DFT results

1. triclinic MoTe4Br (P-1, no. 2): LAK calculated minimum direct band gap 1.103 eV
2. tetragonal Sr2Pb3 (P4/mbm, no. 127), (100) facet, t_film = 8.4 Å: PBE electron work function 3.27 eV
3. cubic boron antimonide, (110) facet, t_film = 9.2 Å: r²SCAN+D3(BJ) EA 4.54 eV
4. SiO2 (I-4), (110) surface, 18.8 Å film: PBE EA 4.26 eV [experiment: SiO2 (amorphous): electron affinity = 0.9 eV (298 K)]
5. rhombohedral ZrGe3Si2N8 (R-3m, no. 166), Va_Si^× defect, 28-atom supercell: PBEsol mean outward relaxation of the nearest neighbours around the defect 0.225 Å, largest displacement of a host atom 0.270 Å
6. rhombohedral AuAlO2 (R-3m, no. 166), (11-20) facet, t_film = 7.2 Å: PBE ionization potential (IP) 4.52 eV
7. InGaS2 (Pmn21), (100) surface, 9.4 Å film: WC ionization potential (IP) 5.66 eV
8. triclinic In2AlGaS6 (P1, no. 1): r2SCAN ΔH_f -0.88 eV atom⁻¹
9. orthorhombic Sr3Ca5In2Bi2 (Fmm2, no. 42): r2SCAN avg. distance from Sr to its 12 NNs 3.851 Å
10. rhombohedral MgZnO2 (R-3m, no. 166), Va_Zn^× defect, 28-atom supercell: PBEsol mean outward relaxation of the nearest neighbours around the defect 0.137 Å, largest displacement of a host atom 0.141 Å
11. BiSbTe2Se, two-dimensional (2D) nanosheet: HSE06 calculated bandgap 1.13 eV
12. hexagonal In3Sr (P63/mmc, no. 194), (0001) facet, t_film = 5.0 Å: PBEsol average distance from each atom to its closest neighbor 3.224 Å, slab thickness d between the centres of the outermost atoms 2.717 Å, minimum interatomic distance 3.153 Å
13. orthorhombic In2Ga2AlAs5 (Imm2, no. 44): PBEsol lattice constant a 4.122 Å, lattice parameter b 4.127 Å, c 29.21 Å, volumetric mass density 5.150 g/cm³, average distance from each atom to its closest neighbor 2.500 Å, minimum interatomic distance 2.469 Å
14. monoclinic Si8C7Ge (Pm, no. 6): PW91 (remark: doubtful: it includes the strain energy of another functional's geometry) ΔH_f -0.03 eV atom⁻¹
15. 2H-WSSe (P63mc, no. 186), two-dimensional (2D) nanosheet, 1L: LDA (remark: doubtful) EA 4.19 eV
16. orthorhombic iron diselenide: r2SCAN (remark: doubtful) calculated bandgap 0.77 eV [experiment: band gap = 1.0 eV (orthorhombic)]
17. PbSi4C5 (R3m), B substituting for C (site 3 of 5), 1 in 15: LDA (remark: doubtful) total spin magnetic moment of the cell 0.117 μB, highest spin moment of any atom 0.029 μB
18. WMo3 (Cmmm), (010) surface, 6.7 Å film: PW91 (remark: doubtful) density of states N(E) averaged over approximately E_F ± 0.2 eV 1.145 states/eV per atom
19. monoclinic HfTaZr6Si8 (Pm, no. 6): LDA volumetric mass density 7.059 g/cm³, average distance from each atom to its closest neighbor 2.558 Å, lattice constant a 6.827 Å, lattice parameter b 3.742 Å, c 10.42 Å, conventional unit-cell parameter β 90.24 deg
20. rhombohedral Ga3P3H2 (R3m, no. 160), two-dimensional (2D) nanosheet, 1L: LDA ΔH_f -0.23 eV atom⁻¹
21. ZnSiPAs (Cc), Ga substituting for Si, 1 in 8: LDA substitution energy 0.39 eV
22. Sn3Hf3S6Te4Se2 (P3): r2SCAN (remark: doubtful: the gap is so narrow that the bands may be crossed or inverted) calculated bandgap 0.10 eV
23. monoclinic InGaPSb (Cm, no. 8): PBEsol ΔH_f -0.11 eV atom⁻¹
24. orthorhombic TaNb2WO8 (Cmm2, no. 35): r2SCAN ΔH_f -2.58 eV atom⁻¹
25. orthorhombic Na2PdAs2 (Cmcm, no. 63), (100) facet, t_film = 12.0 Å: PBE average distance from each atom to its closest neighbor 2.684 Å, slab thickness d between the centres of the outermost atoms 10.81 Å, minimum interatomic distance 2.457 Å
26. orthorhombic IrNiGe2 (Pmn21, no. 31), (100) facet, t_film = 7.3 Å: PBE electron work function 4.65 eV
27. willemite-II silicon nitride (I-43d, no. 220), O_N defect, 1 of 16 replaced: PBEsol calculated width of the largest electronic gap close to E_F 3.669 eV, calculated HOMO-LUMO gap 0.000 eV [experiment: undoped Si3N4 (amorphous): band gap = 5.0 eV (approximate value)]
28. monoclinic SnPbAl4O8 (Pm, no. 6): r2SCAN (remark: doubtful) harmonic mean of the directional hole effective masses 2.647 m0
29. defect stannite zinc indium selenide, (101) facet, t_film = 10.5 Å: PBE+D3 (remark: doubtful: it includes the strain energy of another functional's geometry) surface energy per unit area 0.60 J m-2
30. rhombohedral GeS (germanium monosulfide) (R3m, no. 160): PBE V/N 21.1 A^3/atom [experiment: GeS (Pnma): volume = 20.48 Å³/atom (diffraction)]
31. LiSbS2 (P21/m): PBE compression modulus 25 GPa
32. BaSn (Cmcm), (001) surface, 9.5 Å film: PBE surface energy per unit area 0.51 J m-2